First-principles data

| Crystal | Symmetry | System | Functional | Remark | Result | lab value |
|---|---|---|---|---|---|---|
| zincblende magnesium selenide | F-43m | (110) in-plane biaxial strain of -1.5% | DFT-r2SCAN | - | atomic volume 26 Å³ per atom | - |
| PtAu3 | P4/mmm | - | EAM (force field) | - | atomic volume 17 Å³ per atom | - |
| CaMgSi2P4 | I-4 | - | DFT-r2SCAN | - | calculated bandgap energy 1.6 eV | - |
| SFWO | Fm-3m | - | DFT-PBEsol | - | lowest zone-center optical phonon frequency (negative if imaginary) -120.0 1/cm | - |
| Zr2WTa3 | R-3m | - | DFT-PBEsol | - | bulk resistivity at room temperature 49 micro-ohm cm | - |
| CaZrPbO5 | P-1 | - | PET-OMAD-S (machine-learned potential) | - | atomic volume 14 Å³ per atom | - |
| hafnium(III) nitride | P6_3/mmc | - | SCAN | - | atomic volume 11 Å³ per atom | HfN (Fm-3m): volume = 11.53 Å³/atom (diffraction) |
| HfTa2C3 | P-3m1 | - | DFT-r2SCAN | doubtful | near-Fermi-level density of states (DOS, window half-width ≈ 0.4 eV) 0.246 states/eV per atom | - |
| Y2VAu3 | R-3m | - | DFT (LDA) | - | magnetic moment 0.5 μB per atom | - |
| Sc8Zr2ZnHg | I4/mmm | +2% uniaxial strain along [110] | DFT-PBEsol | - | atomic volume 22 Å³ per atom | - |
| Tl2HfBr2I4 | C2/m | - | DFT-r2SCAN | - | E_f -1.2 eV atom⁻¹ | - |
| ZrNb2W3 | P4/mmm | - | SCAN+rVV10 | - | near-Fermi-level density of states (DOS, window half-width ≈ 0.2 eV) 0.949 states/eV per atom | - |